Crystal & Symmetry & Method & Remark & V/N [Å3/atom] & experiment \\
\hline
Ti$_{8}$Ni$_{2}$CuAg & I4/mmm & DFT-PBEsol & - & 15.0 & - \\
PbS$_{2}$ (lead disulfide) & Pnnm & DFT-HSE06 & - & 28.3 & - \\
NiPdSi & P-62m & r2SCAN+rVV10 & - & 12.5 & - \\
FeCoPt$_{2}$ & Pmmm & PET-OMat-S (machine-learned potential) & - & 13.1 & - \\
Rh2AgZn3 & Cmmm & DFT-r2SCAN & - & 13.9 & - \\
AsS (arsenic(II) sulfide) & C2/m & r2SCAN+D3(BJ) & doubtful: it relaxed to a cell whose proportions differ from the given one's by over 8% & 24.3 & AsS (P21/c): volume 24.95 Å³/atom (293 K, diffraction) \\
InAl3As3Sb & Cm & DFT-HSE06 & - & 25.7 & - \\
orthorhombic perovskite MgTiO3 & Pnma & DFT-HSE06 & - & 9.8 & MgTiO3 (R-3): volume 10.26 Å³/atom (diffraction) \\
CaZn$_{3}$In & Fmm2 & DFT-PBEsol & - & 20.1 & - \\
gamma-InSe & R3m & r2SCAN+D4 & - & 29.8 & - \\
CoPSe (cobalt phosphoselenide) & P2$_{1}$3 & DFT-r2SCAN & - & 14.5 & - \\
Nb2Ru & P-3m1 & DFT-r2SCAN & - & 16.4 & - \\